Simulation summary

CoNi₃Ge₂ (P4mm) (+1.6% biaxial strain parallel to (001)) was studied in LAK, where its cell volume per atom equals 12.7 Å³ per atom.
Within HSE06+D3, Hg₃SiS₂F₆ (P-3m1) is found to have a cell volume per atom of 18.1 Å³ per atom.
Within r²SCAN, Ag₂In₃Sn (C2/m) is found to have a cell volume per atom of 22.8 Å³ per atom.
ordered HgSe₀.₁₂₅Te₀.₈₇₅ (Pmm2) (-1.2% biaxial strain parallel to (001)) was studied in PET-OMAD-S (machine-learned potential), where its cell volume per atom equals 33.7 Å³ per atom.
Xe (Fm-3m) was studied in SCAN+rVV10, where its cell volume per atom equals 58.4 Å³ per atom.
Na₂MnSnS₄ (I-4) was studied in PET-OMat-S+D3(BJ) (machine-learned potential) (remark: doubtful: it relaxed to a cell whose proportions differ from the given one's by over 8%), where its cell volume per atom equals 23.8 Å³ per atom.
Within PET-OMat-S (machine-learned potential), ordered Mg₀.₅Zn₀.₅CN₂ (R-3m) is found to have a cell volume per atom of 11.1 Å³ per atom.
Within HSE06+D3, C₆H₁₈SSi₂ (C2/c) is found to have a cell volume per atom of 10.0 Å³ per atom. In experiments on it, the volume is 10.43 Å³/atom (100 K, diffraction).
Within GGA-PBEsol, BaAl₂SnO₆ (R-3) is found to have a cell volume per atom of 14.2 Å³ per atom.
Within LAK, SrPbSn₂O₆ (I-42m) (+3% biaxial strain parallel to (100)) is found to have a cell volume per atom of 14.1 Å³ per atom.
Within MACE-MPA-0 (machine-learned potential), Ag₃Cu (Pmmn) is found to have a cell volume per atom of 16.6 Å³ per atom.
Within GGA-PBEsol, TiMoTaC₃ (P3m1) (uniaxial [0001] strain of -1%) is found to have a cell volume per atom of 10.3 Å³ per atom.